Simulation summary

At the r2SCAN+rVV10 level, Bi2Ni2S5 (Cmc21, no. 36) shows a maximum local moment m_max of 1.34 μ_B, a saturation magnetisation μ_0M_s of 0.00 T and a lowest energy among non-FM spin configurations, referenced to FM of -100 meV per magnetic atom.
At the r2SCAN+rVV10 level, Bi3GdO6 (P-42m, no. 111) (remark: the magnetic order is undecided) shows a maximum local moment m_max of 6.86 μ_B, a saturation magnetisation μ_0M_s of 0.00 T and a lowest energy among non-FM spin configurations, referenced to FM of -1 meV per magnetic atom.
At the r2SCAN+rVV10 level, NbFeNiAs (R3m) shows a maximum local moment m_max of 1.87 μ_B, a saturation magnetisation μ_0M_s of 0.00 T, an absolute value of the spin polarization at E_F of 0.00 % and a lowest energy among non-FM spin configurations, referenced to FM of -36 meV per magnetic atom.
At the r2SCAN+U level, CuO4Y2 (Cmce, no. 64) shows a maximum local moment m_max of 0.57 μ_B, a saturation magnetisation μ_0M_s of 0.00 T and a lowest energy among non-FM spin configurations, referenced to FM of -157 meV per magnetic atom.
According to hybrid DFT (HSE06), LaMnPO (P4/nmm) has a maximum local moment m_max of 4.09 μ_B and a saturation magnetisation μ_0M_s of 0.00 T. In experiments on it, the ordered moment is 3.28 μB (ZrCuSiAs type tetragonal, powder, for Mn, neutron diffraction).
At the DFT (r2SCAN) level, AlCa2W (Cmcm, no. 63) (remark: the magnetic order is undecided) shows a maximum local moment m_max of 0.03 μ_B, a saturation magnetisation μ_0M_s of 0.01 T and an absolute value of the spin polarization at E_F of 2 %.
At the r2SCAN+U level, Co2O5P (I41/amd, no. 141) shows a maximum local moment m_max of 2.59 μ_B, a saturation magnetisation μ_0M_s of 0.00 T, an absolute value of the spin polarization at E_F of 0.00 % and a lowest energy among non-FM spin configurations, referenced to FM of -25.1 meV per magnetic atom.
According to DFT (r2SCAN), Ca2S4Sc (Cmmm, no. 65) (remark: the magnetic order is undecided) has a maximum local moment m_max of 0.18 μ_B, a saturation magnetisation μ_0M_s of 0.04 T, an absolute value of the spin polarization at E_F of 5 % and a lowest energy among non-FM spin configurations, referenced to FM of 0.0 meV per magnetic atom.
According to DFT (r2SCAN), Gd2InGe2 (P4/mbm) has a maximum local moment m_max of 7.12 μ_B, a saturation magnetisation μ_0M_s of 0.00 T, an absolute value of the spin polarization at E_F of 0.00 % and a lowest energy among non-FM spin configurations, referenced to FM of -22.4 meV per magnetic atom.
At the DFT (r2SCAN) level, AlBaHf (Pmmm, no. 47) shows a maximum local moment m_max of 0.10 μ_B, a saturation magnetisation μ_0M_s of 0.01 T and an absolute value of the spin polarization at E_F of 17 %.
At the DFT (r2SCAN) level, Mg3Mn2Al3 (P4/mmm) shows a maximum local moment m_max of 3.26 μ_B, a saturation magnetisation μ_0M_s of 0.00 T, an absolute value of the spin polarization at E_F of 0.00 % and a lowest energy among non-FM spin configurations, referenced to FM of -38 meV per magnetic atom.
According to DFT (r2SCAN), AlMo16S32Ti4 (P-43m, no. 215) (remark: the magnetic order is undecided) has a maximum local moment m_max of 0.56 μ_B, a saturation magnetisation μ_0M_s of 0.04 T, an absolute value of the spin polarization at E_F of 100 % and a lowest energy among non-FM spin configurations, referenced to FM of 3 meV per magnetic atom.
At the r2SCAN+rVV10 level, Sn2VO4F (Pbca) (remark: the magnetic order is undecided) shows a maximum local moment m_max of 1.46 μ_B, a saturation magnetisation μ_0M_s of 0.00 T and a lowest energy among non-FM spin configurations, referenced to FM of -2 meV per magnetic atom.
At the DFT (r2SCAN) level, Al4CoFe3 (Cmmm, no. 65) shows a maximum local moment m_max of 2.03 μ_B, a saturation magnetisation μ_0M_s of 0.00 T and an absolute value of the spin polarization at E_F of 0.00 %.
At the hybrid DFT (HSE06) level, Rb2MnBrCl6 (C2/m) (remark: the magnetic order is undecided) shows a maximum local moment m_max of 3.69 μ_B, a saturation magnetisation μ_0M_s of 0.00 T and a lowest energy among non-FM spin configurations, referenced to FM of -1 meV per magnetic atom.
At the DFT (r2SCAN) level, Li2MnN2 (Ibam, no. 72) shows a maximum local moment m_max of 1.55 μ_B and a saturation magnetisation μ_0M_s of 0.00 T.
According to DFT (r2SCAN), Mn2Pd (Cmcm, no. 63) has a maximum local moment m_max of 3.97 μ_B and a lowest energy among non-FM spin configurations, referenced to FM of -235 meV per magnetic atom.
At the DFT (PBEsol) level, MgN2V (R-3m, no. 166) (remark: the magnetic order is undecided) shows a maximum local moment m_max of 0.27 μ_B, a saturation magnetisation μ_0M_s of 0.11 T, an absolute value of the spin polarization at E_F of 32 % and a lowest energy among non-FM spin configurations, referenced to FM of 1 meV per magnetic atom.
At the DFT (r2SCAN) level, C2MnSc (Amm2, no. 38) (remark: the magnetic order is undecided) shows a maximum local moment m_max of 2.27 μ_B, a saturation magnetisation μ_0M_s of 0.00 T, an absolute value of the spin polarization at E_F of 0.00 % and a lowest energy among non-FM spin configurations, referenced to FM of -3 meV per magnetic atom.
According to DFT (r2SCAN), CaSc2Si2 (Cmce) (remark: the magnetic order is undecided) has a maximum local moment m_max of 0.26 μ_B, a saturation magnetisation μ_0M_s of 0.05 T and an absolute value of the spin polarization at E_F of 60 %.
According to DFT (r2SCAN), BeCr3P2 (Pmc21, no. 26) has a maximum local moment m_max of 2.80 μ_B, a saturation magnetisation μ_0M_s of 0.00 T and an absolute value of the spin polarization at E_F of 0.00 %.
According to DFT (r2SCAN), FePd2Al3 (P-3m1) has a maximum local moment m_max of 2.04 μ_B, a saturation magnetisation μ_0M_s of 0.00 T, an absolute value of the spin polarization at E_F of 0.00 % and a lowest energy among non-FM spin configurations, referenced to FM of -58 meV per magnetic atom.
At the r2SCAN+U level, CuNiO3Zn (P-1, no. 2) shows a maximum local moment m_max of 1.68 μ_B, a saturation magnetisation μ_0M_s of 0.00 T and a lowest energy among non-FM spin configurations, referenced to FM of -16 meV per magnetic atom.
At the r2SCAN+rVV10 level, Cu2MnTe5W (P-421m, no. 113) shows a maximum local moment m_max of 4.05 μ_B, a saturation magnetisation μ_0M_s of 0.00 T and a lowest energy among non-FM spin configurations, referenced to FM of -492 meV per magnetic atom.
According to r2SCAN+U, CoF4 (R-3m) (remark: the magnetic order is undecided) has a maximum local moment m_max of 2.29 μ_B, a saturation magnetisation μ_0M_s of 0.16 T and a lowest energy among non-FM spin configurations, referenced to FM of -12.3 meV per magnetic atom.
According to r2SCAN+rVV10, Cr2IrSe5 (C2/m, no. 12) has a maximum local moment m_max of 2.87 μ_B, a saturation magnetisation μ_0M_s of 0.40 T, an absolute value of the spin polarization at E_F of 15 % and a lowest energy among non-FM spin configurations, referenced to FM of 7.5 meV per magnetic atom.
At the DFT (r2SCAN) level, CrFe4SiB2 (I4/mcm) shows a maximum local moment m_max of 2.13 μ_B, a saturation magnetisation μ_0M_s of 1.40 T, an absolute value of the spin polarization at E_F of 1 % and a lowest energy among non-FM spin configurations, referenced to FM of 30.6 meV per magnetic atom.
At the r2SCAN+rVV10 level, Cu2O3 (copper(III) oxide) (R-3c, no. 167) shows a maximum local moment m_max of 0.83 μ_B, a saturation magnetisation μ_0M_s of 0.00 T and a lowest energy among non-FM spin configurations, referenced to FM of -136.8 meV per magnetic atom.
At the DFT (r2SCAN) level, CrLiMnS3 (R3c, no. 161) shows a maximum local moment m_max of 4.17 μ_B, a saturation magnetisation μ_0M_s of 0.37 T and a lowest energy among non-FM spin configurations, referenced to FM of -54 meV per magnetic atom.
According to r2SCAN+U, BaCrMnO6 (P1, no. 1) (remark: the magnetic order is undecided) has a maximum local moment m_max of 2.63 μ_B, a saturation magnetisation μ_0M_s of 0.14 T and a lowest energy among non-FM spin configurations, referenced to FM of -2 meV per magnetic atom.
At the DFT (r2SCAN) level, NSc3Zr (P63/mmc, no. 194) (remark: the magnetic order is undecided) shows a maximum local moment m_max of 0.49 μ_B and a lowest energy among non-FM spin configurations, referenced to FM of 0.0 meV per magnetic atom.
At the DFT (r2SCAN) level, B2Mn6Si (Immm, no. 71) shows a maximum local moment m_max of 2.97 μ_B, a saturation magnetisation μ_0M_s of 0.00 T, an absolute value of the spin polarization at E_F of 0.00 % and a lowest energy among non-FM spin configurations, referenced to FM of -86 meV per magnetic atom.